DFT results

## CaF2 [Fm-3m]
PBE+D3 results
volume: 13.8 Å³ per atom
lab value: volume = 13.59 Å³/atom (diffraction)

## wurtzite CdS [P63mc]
MS2 results
volume: 25.4 Å³ per atom
lab value: volume = 25.12 Å³/atom (diffraction)

## ZrHfGe2O8 [No. 12]
PBEsol results
shear modulus (Hill average): 83.90 GPa
Young's modulus (Hill average): 211.5 GPa
Poisson's ratio (Hill average): 0.260
longitudinal speed of sound in a polycrystal: 6.240 km/s
transverse speed of sound in a polycrystal: 3.553 km/s

## CsK7Fe2O6 [C2/m]
PBE+U results
formation energy: -1.44 eV per atom

## WZ AlAs
LDA results
remark: doubtful: it includes the strain energy of another functional's geometry
energy relative to the zinc blende structure: 5.01 meV/atom

## VMo3S6Se2 [Pm]
PBE+D3(BJ) results
calculated band gap: 0.00 eV

## cubic spinel SnCd2O4
PBE results
formation energy: -1.21 eV per atom

## Sn3ZrS8 [No. 12], +1% uniaxial strain parallel to [010]
optB88-vdW results
energy relative to the unstrained cell: 0.794 meV/atom
uniaxial stress, positive in tension: 1.065 GPa

## B2 AgLu
MACE-MPA-0 (machine-learned potential) results
shear modulus (Hill average): 37.91 GPa
Young's modulus (Hill average): 97.45 GPa
elastic constant C11: 115.8 GPa
elastic constant C12: 55.52 GPa
elastic constant C44: 44.23 GPa
Poisson's ratio (Hill average): 0.285

## ordered Hf0.25Ti0.75O2 [No. 3], (001) biaxial strain, ε = +2.25%
PBE+U results
calculated band gap: 2.93 eV

## ordered Mg0.25Cd0.75O [No. 156], +0.5% uniaxial strain parallel to [0001]
AM05 results
volume: 15.4 Å³ per atom

## CoRu [No. 12]
LDA results
density of states within about 0.2 eV of the Fermi level: 1.308 states/eV per atom
mean Fermi velocity: 3.078 10⁵ m/s
spin polarisation near the Fermi level: 8.75 %
largest spin moment on one atom: 0.936 μB

## Ti2HfBa3O9 [No. 38], +1.2% uniaxial strain parallel to [001]
r2SCAN results
energy relative to the unstrained cell: 1.041 meV/atom
uniaxial stress, positive in tension: 2.341 GPa

## Ti2ZrPb3O9 [No. 35]
PBE results
hole mass (harmonic mean over directions): 0.592 m_e
shear modulus (Hill average): 32.13 GPa
Young's modulus (Hill average): 81.56 GPa
Poisson's ratio (Hill average): 0.269
longitudinal speed of sound in a polycrystal: 3.716 km/s

## Cs2O6IBr [No. 8], (001) biaxial strain, ε = -1%
revPBE+D3(BJ) results
energy relative to the unstrained cell: 0.418 meV/atom
mean in-plane stress, positive in tension: -0.353 GPa

## MgPbSSe [No. 25], in the unit cell of PbCdSSe
PBE0@PBE results
calculated smallest direct gap: 3.027 eV

## NbAl [Cmme], on the lattice of WAl
LDA results
density of states within about 0.2 eV of the Fermi level: 0.413 states/eV per atom
mean Fermi velocity: 5.778 10⁵ m/s

## WMoO5 [No. 107]
WC results
density of states within about 0.2 eV of the Fermi level: 0.389 states/eV per atom

## HfGeO4 [No. 65], (010) biaxial strain, ε = -1.6%
PBEsol results
remark: without LO-TO splitting
highest zone-center phonon frequency: 839 cm⁻¹

## Al6CuIr [No. 187], pressure: 1.5 GPa
PET-OMat-S (machine-learned potential) results
volume: 15.5 Å³ per atom

## Ti8CN3 [No. 10], +4.5% uniaxial strain parallel to [010]
r2SCAN results
lattice constant a: 4.917 Å
lattice constant b: 3.193 Å
lattice constant c: 9.822 Å
density: 4.706 g/cm³
mean distance to the nearest neighbour: 2.061 Å
shortest distance from C to its first shell of neighbours: 2.085 Å

## ordered Zr0.5Ti0.5Se2 [No. 119]
PBEsol results
density: 5.364 g/cm³
mean distance to the nearest neighbour: 2.558 Å
lattice constant a: 5.181 Å
lattice constant c: 10.49 Å
mean distance from the Se site to its 3 nearest neighbours: 2.589 Å

## Ni2PtPd [No. 99], in the unit cell of CoPtNi2
PBE results
density of states within about 0.2 eV of the Fermi level: 1.321 states/eV per atom
mean Fermi velocity: 2.824 10⁵ m/s
spin polarisation near the Fermi level: -48.82 %
largest spin moment on one atom: 0.723 μB
Drude plasma energy (mean over directions): 6.248 eV
Drude plasma energy (in the basal plane): 6.606 eV

## SiSn [R3m]
LDA+SOC results
remark: doubtful
density of states within about 0.4 eV of the Fermi level: 0.151 states/eV per atom